First-principles data

When CsRbSn₂O₃ (cesium rubidium tin oxide) [R3̄m, #166] is calculated with HSE06, the computed smallest valence-to-conduction band gap at the same k-point is 1.849 eV and the median of the energy distribution of optical transitions is 5.976 eV.
We ran MACE-MPA-0 (machine-learned potential) on ordered MgSe₀.₁₂₅Te₀.₈₇₅ [Pmm2, #25] and found that its cell volume per atom is 33.2 Å3/atom.
When intermetallic Ta₄AlW₅ [P4/mmm, #123] (-2.4% biaxial strain in the (100) plane) is calculated with PBEsol, the cell volume per atom is 15.9 Å3/atom.
We ran LDA on PuTl3 [Pm-3m] (remark: doubtful: the result may have an error that comes from the set-up or the analysis) and found that its maximum site-projected spin moment is 5.262 μB.
We ran HSE06 on Ga2 Li2 S3 Te1 [C2, #5] and found that its me* is 0.34 m₀.
When MgZn7Te8 [I-42m] is calculated with PBEsol, the orientationally averaged effective hole mass (harmonic average) is 0.205 m₀.
When Ag2TiCl6 [R-3] is calculated with RS-DDH, the computed E_gap is 2.88 eV.
When In₆AlSb₇ (indium aluminum antimonide) [R3m, #160] is calculated with HSE06, the computed E_gap is 0.49 eV.
When Br6 I1 Tl1 [R3̄m, #166] is calculated with r2SCAN, the me* is 0.44 m₀.
Experimentally, Al2SiO5 (andalusite, Pnnm) at ambient pressure has a refractive index of 1.64 (at 589 nm). We ran LAK on Al2SiO5 [Pnnm] (at 16 GPa) and found that its photon energy at which the absorption coefficient reaches 10 μm⁻¹ is 8.421 eV, its power reflection coefficient at 589 nm is 5.428 %, its n(589 nm) is 1.607, its 589 nm extinction coefficient is 0.000, its n(193 nm) is 1.756 and its 193 nm extinction coefficient is 0.019.
We ran PBE0-1/3 on AgAuBr₄ (silver gold bromide) [C2/m, #12] and found that its computed E_gap is 2.20 eV.
When Ag1 Al1 Se2 Si1 Te2 [C2, #5] (C2 order with 100% unlike pairs) is calculated with HSE06, the cell volume per atom is 28.0 Å3/atom.
We ran PET-MAD-S 1.6+D3(BJ) (machine-learned potential) on Ba3As2S8 [P-3m1] and found that its formation energy per atom is -1.42 eV atom⁻¹.
When α-N [Pa3̄, #205] is calculated with r2SCAN+D3(BJ), the cell volume per atom is 19.7 Å3/atom.
When intermetallic PdAgZnCd [F4̄3m, #216] is calculated with r2SCAN, the mass density is 9.995 g/cc, the average nearest-neighbour interatomic distance is 2.766 angstrom, the a-axis lattice constant is 6.387 angstrom and the mean distance between the cadmium site and the 8 closest atoms is 2.766 angstrom.
When Pb3 S1 Sn1 Te3 [P3m1, #156] is calculated with TM (remark: doubtful: the cell isn't fully relaxed), the formation energy per atom is -0.17 eV atom⁻¹.
We ran r2SCAN on intermetallic Mg₇Sn [Fm3̄m, #225] (+2% biaxial strain in the (001) plane) and found that its cell volume per atom is 22.9 Å3/atom.
We ran rev-vdW-DF2 on S6 Sn2 Te1 [P3̄1m, #162] and found that its arithmetic mean of the Voigt and Reuss shear moduli is 18.44 GPa, its Hill Young's modulus EH is 46.47 GPa, its C11 is 103.4 GPa, its C12 is 34.10 GPa and its C13 is 13.37 GPa.
When Pb₃ZrTi₂O₉ (lead zirconium titanium oxide) [Pm, #6] (+2.4% uniaxial strain along [001], other dimensions held) is calculated with r2SCAN, the average nearest-neighbour interatomic distance is 2.023 angstrom, the minimum first-shell coordination distance d_min of Zr is 2.004 angstrom and the d_max from Zr to its first coordination shell is 2.309 angstrom.
In experiments on PuSi (Pnma), the volume is 21.85 Å³/atom (diffraction). We ran PBEsol on PuSi (plutonium silicide) [Pnma, #62] and found that its cell volume per atom is 20.9 Å3/atom.
When ordered Mo₀.₇₅W₀.₂₅O₃ [Cm, #8] (+1% biaxial strain in the (001) plane) is calculated with r2SCAN+rVV10, the computed E_gap is 2.18 eV.
We ran r2SCAN on AgAlTiTe4 [I-4] (on the lattice of AgAlSnTe4) and found that its computed smallest valence-to-conduction band gap at the same k-point is 1.208 eV.
When intermetallic Ag₂AuIn [P4/mmm, #123] is calculated with RPA@r2SCAN, the formation energy per atom is -0.11 eV atom⁻¹.
We ran HSE06 on BaScRhO₆ (barium scandium rhodium oxide) [P3̄1c, #163] (-3% biaxial strain in the (0001) plane) and found that its total magnetic moment per atom is 0.22 Bohr magnetons per atom.